1. Pt₃Sr₂Zn₆ (space group P6̄2m): PBEsol heat of formation -0.46 eV atom⁻¹
2. NiPtSi (space group P4/nmm): r2SCAN-L (remark: doubtful: it includes the strain energy of another functional's geometry) heat of formation -0.57 eV atom⁻¹
3. Ag₂BiCa₂Sb (space group Pmc2₁): PBEsol heat of formation -0.65 eV atom⁻¹
4. Hf10Ga6C (space group P-31m): PBEsol heat of formation -0.59 eV atom⁻¹
5. ZrMoS2Te2 (space group Cm): r2SCAN+D3(BJ) heat of formation -0.89 eV atom⁻¹
6. Cu₄In₃Te₈Tl (space group C2): LDA (remark: doubtful: it includes the strain energy of another functional's geometry) heat of formation -0.09 eV atom⁻¹
7. CoGeV (space group Pnma): HSE06 heat of formation -0.15 eV atom⁻¹
8. IrPtCo6Si4 (space group Pm): MACE-MPA-0 (machine-learned potential) heat of formation -0.46 eV atom⁻¹
9. Ag₃Cu (space group R3̄m): r2SCAN heat of formation 0.08 eV atom⁻¹
10. HgZnTe2 (space group Pmn21): PET-OMat-S (machine-learned potential) heat of formation -0.31 eV atom⁻¹
11. C₃GaGeNSi₂ (space group Pm): PBEsol heat of formation -0.21 eV atom⁻¹
12. Cd₂S₂Se₃TeZn₄ (space group C2): r2SCAN+SOC (remark: doubtful: it includes the strain energy of another functional's geometry) heat of formation -0.62 eV atom⁻¹
13. Al₉Nb₂Ta (space group C2/m): MACE-MPA-0 (machine-learned potential) heat of formation -0.41 eV atom⁻¹
14. Ba₈Mg (space group I4/mmm): HSE06 (remark: doubtful: it includes the strain energy of another functional's geometry) heat of formation 0.02 eV atom⁻¹
15. Hf₂O₇Sr₃ (space group Ccce): PBEsol heat of formation -3.31 eV atom⁻¹
16. KCO₂H (space group Cmcm): SevenNet-l3i5 (machine-learned potential) heat of formation -1.32 eV atom⁻¹; vs observed: formation enthalpy -679.7 kJ/mol (298.15 K, critically evaluated thermochemical data)
17. Ta2Mo3S10 (space group Cm), sheet, 1 layer: HSE06+D3(BJ) (remark: doubtful: it includes the strain energy of another functional's geometry) heat of formation -0.99 eV atom⁻¹
18. Cs4Pd2TeSe3 (space group Pm): HSE06 heat of formation -1.01 eV atom⁻¹
19. CaFe₃LaO₉Sr (space group P3m1): r2SCAN heat of formation -2.46 eV atom⁻¹
20. Cd₂Se₃TeZn₂ (space group C2): PET-OMAD-S (machine-learned potential) heat of formation -0.55 eV atom⁻¹
21. Hf5RhSb2 (space group I4/mcm): r2SCAN+D3(BJ) (remark: doubtful: it includes the strain energy of another functional's geometry) heat of formation -0.63 eV atom⁻¹
22. Al₆Co₂Rh₃Ru (space group Pmm2): BLYP (remark: doubtful: it includes the strain energy of another functional's geometry) heat of formation -0.83 eV atom⁻¹
23. Ca6AgGa5 (space group Cmmm): HSE06 (remark: doubtful: it includes the strain energy of another functional's geometry) heat of formation -0.37 eV atom⁻¹
24. C₂GeNb₄Sb (space group P6̄m2): PET-OMAD-S (machine-learned potential) heat of formation -0.56 eV atom⁻¹
25. Mn₃Te₄Ti₂ (space group Cm): r2SCAN (remark: doubtful: it includes the strain energy of another functional's geometry) heat of formation -0.47 eV atom⁻¹
26. CMgTi₂ (space group P6₃/mmc): r2SCAN heat of formation -0.57 eV atom⁻¹
27. Co₃Ni₂Pt (space group P3m1): r2SCAN heat of formation 0.04 eV atom⁻¹
28. CsIrS₂ (space group P6₃/mmc): r2SCAN+D3(BJ) heat of formation -0.90 eV atom⁻¹
29. Ag2Cd4InGaSe8 (space group Amm2): PET-OMat-S (machine-learned potential) heat of formation -0.53 eV atom⁻¹
30. BiSbSc₂Te₆ (space group Pm): r2SCAN+rVV10 (remark: doubtful: it includes the strain energy of another functional's geometry) heat of formation -0.80 eV atom⁻¹
31. PbPd₂Sc₂ (space group P4/mbm): MS0 heat of formation -0.89 eV atom⁻¹
32. Ba3PbV2O8 (space group Amm2): HSE06 (remark: doubtful: it includes the strain energy of another functional's geometry) heat of formation -2.53 eV atom⁻¹